When HfZrO4 (Pc) (-1% biaxial strain in the (010) plane) is calculated with PBEsol, the lattice parameter a is 4.977 Å, the unit cell dimension b is 5.268 Å, the c-axis lattice parameter is 4.997 Å, the density ρ is 8.460 g/cc, the average distance from each atom to its closest neighbor is 2.052 Å and the distance from hafnium to the closest atom in its first coordination shell is 2.016 Å.
When O3-CoNaO₂ is calculated with HSE06, the calculated E_g is 4.01 eV.
When monoclinic In₄SSe₂Te (Cm) is calculated with vdW-DF-cx (remark: doubtful: it includes the strain energy of another functional's geometry), the heat of formation is -0.38 eV atom⁻¹.
When monoclinic Ge₃SeTe₂ (C2/m) (P = 3 GPa) is calculated with BLYP, the calculated minimum vertical band gap is 0.200 eV.
When tetragonal S₅V₂ (I4/mmm) is calculated with LDA, the cell volume per atom is 27.7 Å³/atom.
When a 2D form of Ge is calculated with PBE (remark: doubtful), the work function Φ is 4.73 eV.
When tetragonal BiIn₂Pt₈ (P4/mmm) is calculated with rev-vdW-DF2 (remark: doubtful: it includes the strain energy of another functional's geometry), the heat of formation is -0.21 eV atom⁻¹.
We ran PET-OMAD-S (machine-learned potential) on tetragonal Bi₃Cu₃Sn₂ (P4mm) and found that its cell volume per atom is 21.8 Å³/atom.
We ran PBEsol on Tl2TaNbS5O (Pmmm) (at 2 GPa) and found that its lattice parameter a is 4.403 Å, its unit cell dimension b is 4.805 Å, its c-axis lattice parameter is 9.629 Å, its density ρ is 7.000 g/cc, its average distance from each atom to its closest neighbor is 2.464 Å and its distance from oxygen to the closest atom in its first coordination shell is 2.202 Å.
In the lab, unstrained O2Ti (anatase, I41/amd) shows a hole mass of 0.8 m_e. When brookite (O₂Ti) (+1% biaxial strain parallel to (001), zero out-of-plane strain) is calculated with LAK, the orientationally averaged effective hole mass (harmonic average) is 1.536 m₀.
Experimentally, W (Im-3m) has a shear modulus of 160.2 GPa (295 K, Voigt-Reuss-Hill average of ultrasonic elastic constants), a Young's modulus of 411 GPa (isotropic), a C11 of 501 GPa (bcc, single crystal, 298 K) and a C12 of 198 GPa (cubic, single crystal, 293 K). We ran LDA on W (Im-3m) and found that its near-Fermi-level density of states (DOS, window half-width ≈ 0.2 eV) is 0.479 states/eV per atom, its mean Fermi velocity ⟨v_F⟩ is 8.404 10⁵ m/s, its Hill-averaged shear modulus G_H is 159.4 GPa, its aggregate Young's modulus Y (VRH) is 413.0 GPa, its c11 is 566.0 GPa and its c12 is 222.4 GPa.
We ran GFN1-xTB (tight binding) on trigonal AsIn₂P (P3m1) (under uniaxial strain of -0.5% in the [0001] direction) and found that its lowest q = 0 optical phonon frequency ν_opt (minus sign if imaginary) is 30.34 1/cm.